paramontroseite VO2 (Pnma), -1.2% biaxial strain in the (010) plane
functional: r2SCAN
theoretical VBM–CBM gap: 0.00 eV
expt.: unstrained VO2 (phase not stated): band gap 0.67 eV (semiconducting state, below transition)

rhombohedral CaMnSiCO₆ (R3, rhombohedral)
functional: PBEsol+DMFT
theoretical VBM–CBM gap: 4.35 eV

tetragonal Sc₂AsSe (P4/mmm, tetragonal)
functional: LDA
theoretical VBM–CBM gap: 0.00 eV

rhombohedral LiPbNO (R3m, rhombohedral), fixed LiGeNO cell
functional: LDA
theoretical VBM–CBM gap: 0.00 eV

tetragonal WNbGeSi₃ (P4/mmm, tetragonal)
functional: PBEsol
theoretical VBM–CBM gap: 0.00 eV

cubic Rh₂CuV (Fm3̄m, cubic), fixed Rh₂CuPb cell
functional: HSE06
theoretical VBM–CBM gap: 0.00 eV

orthorhombic ordered Mg₀.₂₅Hg₀.₇₅Te (Amm2, orthorhombic)
functional: revPBE0
theoretical VBM–CBM gap: 1.14 eV

Ga5AlSb5As (P3m1)
functional: HSE06
theoretical VBM–CBM gap: 0.53 eV

orthorhombic Y₂AlN₃ (Immm, orthorhombic), (010) biaxial strain, ε∥ = +2.4%, ε⊥ = 0
functional: PBEsol
theoretical VBM–CBM gap: 0.57 eV

rhombohedral NaGeCl₃ (R3c, rhombohedral), (0001) biaxial strain, ε∥ = +2.25%, ε⊥ = 0
functional: DD-r²SCANH
theoretical VBM–CBM gap: 6.82 eV

monoclinic Ca₅As₅P₃ (Cm, monoclinic)
functional: optPBE-vdW
theoretical VBM–CBM gap: 0.92 eV

trigonal TlPbGaF₆ (P3, trigonal)
functional: MS2
theoretical VBM–CBM gap: 4.27 eV

tetragonal ordered Sc₀.₂₅In₀.₂₅Al₀.₅N (P4̄m2, tetragonal), under an applied pressure of 5 GPa
functional: HSE06
theoretical VBM–CBM gap: 3.27 eV

trigonal Ca₂MgSe₃ (P3̄m1, trigonal)
functional: LDA
theoretical VBM–CBM gap: 2.12 eV

tetragonal NbW₅Ta₂ (I4/mmm, tetragonal)
functional: HSE06
theoretical VBM–CBM gap: 0.00 eV

rhombohedral ordered In₀.₈Al₀.₂As₀.₆Sb₀.₄ (R3m, rhombohedral), under biaxial strain of +0.75% in the (0001) plane
functional: HSE06
theoretical VBM–CBM gap: 0.00 eV

CaO, under biaxial strain of -1% in the (110) plane
functional: HSE06
theoretical VBM–CBM gap: 5.21 eV
expt.: unstrained CaO (Fm-3m): band gap 7.03 eV

monoclinic Cd₅NiO₆ (C2/m, monoclinic)
functional: r²SCAN+rVV10
remark: doubtful: the gap is so narrow that the bands may be crossed or inverted
theoretical VBM–CBM gap: 0.09 eV

wurtzite BeTe, under biaxial strain of -1.2% in the (0001) plane
functional: WC
theoretical VBM–CBM gap: 2.08 eV
expt.: unstrained BeTe (F-43m): band gap 2.8 eV

tetragonal TaRhCoZn (I4̄m2, tetragonal), under an applied pressure of 10 GPa
functional: PBEsol
theoretical VBM–CBM gap: 0.00 eV

tetragonal ordered Hf₀.₅Zr₀.₅O₂ (P4̄m2, tetragonal), under an applied pressure of 2.5 GPa
functional: PBEsol
theoretical VBM–CBM gap: 4.21 eV

orthorhombic Sr₂OIBr (Ima2, orthorhombic)
functional: r²SCAN+D3(BJ)
theoretical VBM–CBM gap: 4.08 eV

Ba5Sb4O15 (P-3m1)
functional: PBEsol
theoretical VBM–CBM gap: 0.00 eV

GaVO4 (I41/amd), at 6 GPa
functional: HSE06
theoretical VBM–CBM gap: 4.15 eV

orthorhombic PbSnSeS (Pmm2, orthorhombic), (100) biaxial strain, ε∥ = +3%, ε⊥ = 0
functional: HSE06
theoretical VBM–CBM gap: 0.28 eV

trigonal MgMnTeO₆ (P312, trigonal)
functional: r2SCAN
remark: not the ground state
theoretical VBM–CBM gap: 2.21 eV

rhombohedral La₂ZnPtO₆ (R3̄, rhombohedral)
functional: HSE06
theoretical VBM–CBM gap: 3.50 eV

monoclinic ordered TaSi₀.₅Ge₁.₅ (Cm, monoclinic), fixed Mo₂SiGe₃ cell
functional: SCAN
theoretical VBM–CBM gap: 0.00 eV
expt.: unstrained TaSi0.5Ge1.5 (alloy): band gap 0 eV (metallic, no gap)

rhombohedral Sr₃N₂ (R3̄c, rhombohedral)
functional: CAM-B3LYP
theoretical VBM–CBM gap: 3.75 eV

monoclinic Ca₂MgN₂ (C2/m, monoclinic)
functional: r²SCANh
theoretical VBM–CBM gap: 1.19 eV

cubic Fe₃Ge (Fm3̄m, cubic), +2.4% uniaxial strain parallel to [111]
functional: r2SCAN
theoretical VBM–CBM gap: 0.00 eV

Li2O (P42/mnm), started as P42/mnm
functional: WC
theoretical VBM–CBM gap: 3.51 eV
expt.: Li2O (Fm-3m): band gap 8.0 eV